Simulation summary

| crystal | symmetry | case | lab value | theory | remark | result |
|---|---|---|---|---|---|---|
| C3H12AlN | R3m, #160 | lattice parameters set to C3H12GaN values | - | GGA-PBEsol | - | average electron effective mass 1.66 mₑ |
| BaZnBiH | P3m1, #156 | - | - | PET-OMat-S (machine-learned potential) | - | lowest ω_opt(Γ) (< 0 if imaginary) 78.91 cm^-1 |
| Ta7Ni | I4/mmm, #139 | - | - | BEEF-vdW | - | optical reflectivity at a wavelength of 589 nm 63.29 %; real refractive index (589 nm) 2.808; imaginary part of the refractive index at 589 nm 4.013; real refractive index (193 nm) 1.241; imaginary part of the refractive index at 193 nm 2.872 |
| CsSrH3 | Pm-3m, #221 | - | - | SevenNet-0 (machine-learned potential) | - | lowest ω_opt(Γ) (< 0 if imaginary) 29.66 cm^-1 |
| Ni8Zr5Ti3 | I4/mmm | +0.75% shear strain between [100] and [001] | - | PET-MAD-S 1.6 (machine-learned potential) | - | E(ε) − E(0) 0.043 meV atom⁻¹; σ_shear 0.092 GPa |
| AlBN2 | P3m1 | -0.75% biaxial strain in the (0001) plane | - | GGA-PBEsol | - | theoretical band-gap energy 3.92 eV |
| BaCaNH | P63mc | +2.4% uniaxial strain along [0001] | - | r²SCAN | doubtful: two programs disagree under PBEsol | average electron effective mass 2.71 mₑ |
| CdZrSi2O7 | C2, #5 | -4.5% strain along [100], no Poisson relaxation | - | HSE | - | average electron effective mass 0.56 mₑ |
| GaIn3AlN5 | R3m, #160 | -0.75% [11-20] uniaxial strain | - | GGA-PBEsol | - | E(ε) − E(0) 0.433 meV atom⁻¹; σ (uniaxial, tension positive) -1.364 GPa |
| β-cobalt tetraborate | - | ferromagnetically ordered | - | r²SCAN | - | largest local spin magnetic moment μ_spin 2.714 Bohr magnetons |
| In2Ga2As3Sb | Fmm2, #42 | - | - | GGA-PBEsol | - | E_f -0.19 eV per atom |
| lithium orthoniobate (Li3NbO4) | C2/m, #12 | - | volume = 9.39 Å³/atom (20 K, diffraction) | r²SCAN | - | average volume per atom 9.2 A^3/atom |
| Zn3Cd5Se4Te4 | Cm, #8 | - | - | Stillinger-Weber (force field) | - | Hill shear modulus 25.71 GPa; Hill-averaged Young's modulus 66.66 GPa; Hill-averaged Poisson ratio 0.296; longitudinal wave velocity of the polycrystalline aggregate 3.933 km s⁻¹; transverse elastic wave velocity in the polycrystal 2.116 km s⁻¹; Debye temperature from elastic constants 229.9 K |
| ZnGa2GeO6 | P-6m2 | - | - | GGA-PBEsol | - | E_f -1.58 eV per atom |
| BaSnCl4 | P4/mmm, #123 | - | - | HSE | - | theoretical lowest direct bandgap 4.551 eV; Hill shear modulus 10.06 GPa; Hill-averaged Young's modulus 27.58 GPa; elastic constant C11 51.35 GPa; elastic constant C12 32.75 GPa; elastic constant C13 21.55 GPa |
| CuAgSbO3 | Pc, #7 | pressurized to 2.5 GPa | - | r2SCAN50+SOC | - | theoretical lowest direct bandgap 5.338 eV |